BaPbF₆ in R3̄m, no. 166; HSE06; calculated minimum direct band gap: 5.52 eV; density: 5.88 g/cm^3
MgFeBeH₆ in I4̄, no. 82; HSE06; calculated minimum direct band gap: 4.24 eV
ordered W₀.₄Mo₀.₆S₂ in Cm, no. 8; HSE06; calculated minimum direct band gap: 1.78 eV; vs observed: W0.4Mo0.6S2 (alloy, P63/mmc): optical gap = 1.83 eV (film, 5.2 nm, A exciton peak in optical transmission)
La₃Au₃Sb₄ in I4̄3d, no. 220; HSE06; calculated minimum direct band gap: 1.02 eV; vs observed: smallest direct gap = 0.7 eV (polycrystal, optical reflectivity)
MgAl₂H₈ in C2/m, no. 12; HSE06; calculated minimum direct band gap: 4.20 eV
SrAlBO4 in P63; HSE06; calculated minimum direct band gap: 6.17 eV
Na₃AlAs₂ in Ibam, no. 72; r2SCANh; calculated minimum direct band gap: 2.04 eV; density: 2.83 g/cm^3; E_hull (compound itself excluded from the hull): -43 meV atom⁻¹; vs observed: density = 2.8 g/cm³ (orthorhombic, calculated from lattice parameters, X-ray)
Bi2O3 in Cm; HSE06; calculated minimum direct band gap: 3.01 eV; vs observed: Bi2O3 (β, tetragonal, P-421c): band gap = 2.58 eV
FeTcO₃ in Pnma, no. 62; r2SCAN+U; calculated minimum direct band gap: 1.00 eV
LiZnAlF₆ in P3̄1c, no. 163; PBE; calculated minimum direct band gap: 5.74 eV
In₂TiBr₆ in P4/mnc, no. 128; HSE06; calculated minimum direct band gap: 1.78 eV
TmTa₃O₆ in R32, no. 155; HSE06 (remark: 4f levels left out); calculated minimum direct band gap: 2.72 eV
Mg₄Sb₂S in R3m, no. 160; HSE06; calculated minimum direct band gap: 1.05 eV
CsAsTeO₆ in P312, no. 149; HSE06; calculated minimum direct band gap: 5.08 eV
Ag₂AlBS₄ in P222₁, no. 17; HSE06; calculated minimum direct band gap: 3.33 eV
Tl₄InS₃ in I4/m, no. 87; HSE06; calculated minimum direct band gap: 1.32 eV
WBr2Cl4 in P-1; HSEsol; calculated minimum direct band gap: 2.06 eV; density: 3.93 g/cm^3; E_hull (compound itself excluded from the hull): 2 meV atom⁻¹
AgCu5I6 in P3m1; HSE06; calculated minimum direct band gap: 2.59 eV
K₂AgCrTe₂ in Pccm, no. 49; r2SCAN; calculated minimum direct band gap: 0.68 eV
Cs₂NiSb₂ in Cmcm, no. 63; HSE06; calculated minimum direct band gap: 1.53 eV
Li2TiO3 in Imm2; r2SCAN; calculated minimum direct band gap: 3.22 eV
PtSnS in Pca2₁, no. 29; HSE06; calculated minimum direct band gap: 1.22 eV
Lu₂O₃ in R3̄c, no. 167, NSP calculation; r2SCAN+U; calculated minimum direct band gap: 4.60 eV; vs observed: Lu2O3 (cubic, Ia-3): band gap = 5.8 eV
CsBaCl₃ in Cmcm, no. 63; PBE; calculated minimum direct band gap: 5.18 eV
RbNaTe in P6₃/mmc, no. 194; HSE06; calculated minimum direct band gap: 2.54 eV
Be(HCO₃)(OH) in Cc, no. 9; HSE06; calculated minimum direct band gap: 7.94 eV; density: 1.90 g/cm^3; E_hull (compound itself excluded from the hull): 53 meV atom⁻¹
inverse perovskite LiBaF₃; HSE06; calculated minimum direct band gap: 8.73 eV; density: 5.24 g/cm^3; vs observed: band gap = 9.8 eV, density = 5.2 g/cm³
CdS₂O₇ in C2, no. 5; HSE06; calculated minimum direct band gap: 6.28 eV
Li13Cu2N5 in P6/mmm; r2SCAN; calculated minimum direct band gap: 1.09 eV
Cs₂CrTiN₄ in F4̄3m, no. 216; HSE06; calculated minimum direct band gap: 1.19 eV
SrGa2Se4 in I-4; HSE06; calculated minimum direct band gap: 3.13 eV
vacancy-ordered double perovskite Tl2ZrCl6 in Fm-3m; HSEsol; calculated minimum direct band gap: 4.70 eV; calculated energy gap including spin-orbit interaction: 4.53 eV; density: 4.80 g/cm^3; E_hull (compound itself excluded from the hull): 8 meV atom⁻¹; vs observed: density = 4.65 g/cm³